Computed values

Compound & Space group & System & lab value & Theory & Remark & Result \\
\hline
CS2 & P42/mnm & - & - & vdW-DF-cx & - & atomic volume 27.4 Å^3/atom \\
MgHfTe2 & P63/mmc & - & - & r2SCAN & - & calculated density 7.656 g/cm^3; mean nearest-neighbour distance 2.918 Å; lattice parameter along the a axis 4.023 Å; c lattice constant 14.17 Å; average distance from the Hf site to its 6 nearest neighbors 2.927 Å \\
monoclinic Bi₂O₆Ru & C2/m & -0.8% biaxial strain in the (100) plane & - & r2SCAN & - & atomic volume 13.1 Å^3/atom \\
tetragonal Se₂TeZn₃ & I4̄m2 & - & - & Stillinger-Weber (force field) & - & wavenumber of the lowest-lying optical phonon at the Brillouin zone centre (negative if imaginary) 85.89 cm-1 \\
tetragonal Al₂BaIn₂SrTe₈ & P422 & - & - & PET-MAD-S 1.6 (machine-learned potential) & - & elastic stiffness constant C44 13.41 GPa; isotropic Poisson ratio (VRH) 0.259; polycrystalline longitudinal sound velocity 2.905 km s⁻¹; S-wave velocity of the polycrystalline material 1.658 km s⁻¹; Debye temperature from elastic constants 165.1 K \\
D022 NbPd₃ & - & - & volume = 14.90 Å³/atom (diffraction) & SOGGA & - & atomic volume 14.8 Å^3/atom \\
orthorhombic ReTaW₅ & Fmm2 & - & - & PBEsol & - & atomic volume 15.8 Å^3/atom \\
rhombohedral Bi₂LiO₆Sc & R3 & - & - & LDA & doubtful: it includes the strain energy of another functional's geometry & formation energy from the elements -2.07 eV/atom \\
triclinic C₁₂H₄N₂Se₂ & P1̄ & - & - & r²SCAN+D3(BJ) & - & atomic volume 12.8 Å^3/atom \\
cubic Kr & Im3̄m & at 3 GPa & Kr (solid) at ambient pressure: band gap = 11.6 eV (direct) & HSE06+D3 & - & calculated E_gap 8.92 eV \\
hexagonal RbS₂Sc & P6₃/mmc & - & - & PBEsol & - & electron band mass 0.64 m_e \\
orthorhombic Al₅GeNi₆ & Cmmm & - & - & SOGGA & - & calculated E_gap 0.00 eV \\